Formula; Symmetry; Method; Result; measured
wurtzite AlN; P63mc; MACE-MPA-0 (machine-learned potential); "modulus of rigidity (Hill average) 107.4 GPa; E_Hill 267.7 GPa; C11 360.6 GPa; C12 132.9 GPa; C13 90.23 GPa; C33 262.2 GPa"; shear modulus 127 GPa (typical polycrystalline ceramic, density 3.23 g/cm3), Young's modulus 300 GPa (wurtzite, ceramic), C11 411 GPa (wurtzite, single crystal, Brillouin scattering), C12 149 GPa, C13 99 GPa (wurtzite, 298 K), C33 389 GPa (wurtzite, 298 K)
α-GeTe; R3m; DFT-PBEsol; "modulus of rigidity (Hill average) 33.79 GPa; E_Hill 80.07 GPa; C11 105.3 GPa; C12 17.92 GPa; C13 23.79 GPa; C33 54.41 GPa"; shear modulus 20 GPa (resonant ultrasound spectroscopy at room temperature), Young's modulus 50.9 GPa (resonant ultrasound spectroscopy at room temperature)
cubic perovskite BZO; -; MACE-MPA-0 (machine-learned potential); "modulus of rigidity (Hill average) 85.45 GPa; E_Hill 215.3 GPa; C11 285.0 GPa; C12 81.84 GPa; C44 76.11 GPa; ν_VRH 0.260"; shear modulus 103 GPa (cubic perovskite), Young's modulus 240.5 GPa (polycrystal, 96% dense, 298 K), Poisson's ratio 0.237 (polycrystal, 96% dense, 298 K)
Zn2SeTe; P3m1; Stillinger-Weber (force field); "modulus of rigidity (Hill average) 32.73 GPa; E_Hill 86.16 GPa; C11 132.4 GPa; C12 63.28 GPa; C13 49.13 GPa; C33 118.7 GPa"; -
Fe4Co3NiAl8; Pm-3m; DFT-PBE; "modulus of rigidity (Hill average) 121.4 GPa; E_Hill 296.6 GPa; mixing energy relative to FeNiAl2 and FeCoAl2 in the Fm-3m structure -9.791 meV atom⁻¹; ν_VRH 0.222; longitudinal wave velocity of the polycrystalline aggregate 7.541 km s⁻¹; v_t (polycrystal) 4.507 km s⁻¹"; -
In3PSb2; Imm2; SevenNet-0 (machine-learned potential); "modulus of rigidity (Hill average) 12.45 GPa; E_Hill 33.80 GPa; ν_VRH 0.357; Vickers hardness (empirical model) 1.880 GPa; longitudinal wave velocity of the polycrystalline aggregate 3.286 km s⁻¹; v_t (polycrystal) 1.549 km s⁻¹"; -
MgScZr6Si8; C2; PET-OMAD-S (machine-learned potential); "modulus of rigidity (Hill average) 77.65 GPa; E_Hill 192.0 GPa; highest phonon frequency at q = 0 for the cell used in the calculation 403.3 1/cm; mixing energy relative to ScZr3Si4 and MgZr3Si4 in the Imm2 structure 1.858 meV atom⁻¹"; -
TiSn3S8; R-3m; PET-OMat-S (machine-learned potential); "modulus of rigidity (Hill average) 25.42 GPa; E_Hill 62.24 GPa; C11 75.55 GPa; C12 21.03 GPa; C13 16.51 GPa; C33 79.12 GPa"; -
awaruite (Ni3Fe); -; PET-OMat-S (machine-learned potential); "modulus of rigidity (Hill average) 95.16 GPa; E_Hill 238.5 GPa; C11 237.9 GPa; C12 122.8 GPa; C44 133.3 GPa; ν_VRH 0.253"; C11 246 GPa (298 K), C12 148 GPa (298 K), C44 124 GPa (298 K)
Na2TaAsO6; R-3, No. 148; DFT-PBE; "modulus of rigidity (Hill average) 95.41 GPa; E_Hill 238.8 GPa; C11 308.6 GPa; C12 86.32 GPa; C13 87.72 GPa; C33 298.5 GPa"; -
TiNiSi2; Pmmn, No. 59; PET-OMat-S (machine-learned potential); "modulus of rigidity (Hill average) 61.22 GPa; E_Hill 160.2 GPa; ν_VRH 0.308; longitudinal wave velocity of the polycrystalline aggregate 6.669 km s⁻¹; v_t (polycrystal) 3.513 km s⁻¹; Debye characteristic temperature from elastic data 489.7 K"; -
InGaNAs; R3m, No. 160; PET-OMat-S (machine-learned potential); "modulus of rigidity (Hill average) 14.72 GPa; E_Hill 41.13 GPa; C11 70.56 GPa; C12 53.38 GPa; C13 61.61 GPa; C33 143.5 GPa"; -
Hf5CP2N2; Cm, No. 8; PET-OMat-S (machine-learned potential); "modulus of rigidity (Hill average) 102.9 GPa; E_Hill 258.7 GPa; highest phonon frequency at q = 0 for the cell used in the calculation 553.5 1/cm; mixing energy relative to Hf5CN4 and Hf5CP4 in the I4/m structure 190.9 meV atom⁻¹; ν_VRH 0.257; longitudinal wave velocity of the polycrystalline aggregate 5.248 km s⁻¹"; -
InGa3Al2P2As4; Pm, No. 6; GFN1-xTB (tight binding); "modulus of rigidity (Hill average) 28.99 GPa; E_Hill 75.51 GPa; highest phonon frequency at q = 0 for the cell used in the calculation 382.5 1/cm"; -
HfZr2W3N6; P3, No. 143; MACE-MPA-0 (machine-learned potential); "modulus of rigidity (Hill average) 56.20 GPa; E_Hill 156.6 GPa; highest phonon frequency at q = 0 for the cell used in the calculation 520.4 1/cm; mixing energy relative to ZrWN2 and HfWN2 in the P3 structure 0.361 meV atom⁻¹; ν_VRH 0.393"; -
cadmium selenide; Fm-3m, No. 225; optB88-vdW; "modulus of rigidity (Hill average) 29.41 GPa; E_Hill 76.15 GPa; C11 110.5 GPa; C12 37.51 GPa; C44 25.46 GPa; ν_VRH 0.295"; CdSe (P63mc): shear modulus 15 GPa (polycrystal, 298 K), Young's modulus 50 GPa, Poisson's ratio 0.37
Nb2W2Mo; C2/m, No. 12; PET-MAD-S 1.6 (machine-learned potential); "modulus of rigidity (Hill average) 73.64 GPa; E_Hill 193.2 GPa"; -
VNiSi; F-43m, No. 216; PET-OMat-S (machine-learned potential); "modulus of rigidity (Hill average) 72.48 GPa; E_Hill 188.6 GPa; C11 237.9 GPa; C12 118.4 GPa; C44 82.46 GPa"; -
Li4SrN2; I41/amd, No. 141; MACE-MPA-0+D3(BJ) (machine-learned potential); "modulus of rigidity (Hill average) 27.11 GPa; E_Hill 70.79 GPa; C11 135.9 GPa; C12 13.85 GPa; C13 29.76 GPa; C33 128.4 GPa"; -
Sn3Si2Ge; I-4m2, No. 119; GFN1-xTB (tight binding); "modulus of rigidity (Hill average) 21.53 GPa; E_Hill 58.20 GPa; C11 96.44 GPa; C12 50.72 GPa; C13 54.78 GPa; C33 78.70 GPa"; -
YScN2; C2/m, No. 12; DFT-PBE; "modulus of rigidity (Hill average) 130.1 GPa; E_Hill 311.6 GPa"; -
NbMo5; Cmmm, No. 65; PET-OMAD-S (machine-learned potential); "modulus of rigidity (Hill average) 85.35 GPa; E_Hill 229.0 GPa"; -
NaLi2Rh3O6; C2/m, No. 12; SevenNet-l3i5 (machine-learned potential); "modulus of rigidity (Hill average) 41.53 GPa; E_Hill 112.6 GPa; highest phonon frequency at q = 0 for the cell used in the calculation 521.5 1/cm; mixing energy relative to NaRhO2 and LiRhO2 in the R-3m structure 16.01 meV atom⁻¹; ν_VRH 0.356; longitudinal wave velocity of the polycrystalline aggregate 5.626 km s⁻¹"; -
yttrium tantalate; P21, No. 4; MACE-MPA-0 (machine-learned potential); "modulus of rigidity (Hill average) 76.65 GPa; E_Hill 197.8 GPa"; YTaO4 (P2/c): Young's modulus 182 GPa (film, nanoindentation)